When Be (space group #194) is calculated with RPBE, the C33 is 366 GPa, the C44 is 160 GPa and the C66 is 138 GPa. In the lab, it shows a C33 of 336.4 GPa (hcp, single crystal, 298 K), a C44 of 162.5 GPa (single crystal, 298 K, adiabatic) and a C66 of 132.8 GPa.

When BaNd2Ti3O10 (space group P21/m) is calculated with HSEsol (remark: it relaxed far from the starting structure; 4f levels left out), the calculated band-gap energy is 4.02 eV.

When EuBiW2O9 (space group #62) is calculated with PBE0, the volume per atom is 14.1 A^3/atom. Measurements on it find a volume of 13.99 Å³/atom (293 K, diffraction).

We ran rev-vdW-DF2 on K2Zn(CN)4 (space group Fd-3m) and found that its C33 is 26.1 GPa, its C44 is 3.0 GPa and its C66 is 3.0 GPa.

When cristobalite-like BPO4 is calculated with HSEsol, the low-frequency dielectric constant is 4.6.

We ran r2SCAN0 on Ba(N3)2 (space group #11) and found that its calculated band-gap energy is 6.14 eV.

We ran GGA-PBEsol on CaTaO2N (space group #26) and found that its calculated band-gap energy is 1.58 eV. When CaTaO2N (perovskite, Pnma) is measured, the band gap is 2.4 eV.

We ran revTPSS on γ′-Ni3Al (space group Pm-3m) and found that its heat of formation is -0.43 eV per atom. In experiments on it, the formation enthalpy is -36.6 kcal/mol (L1_2).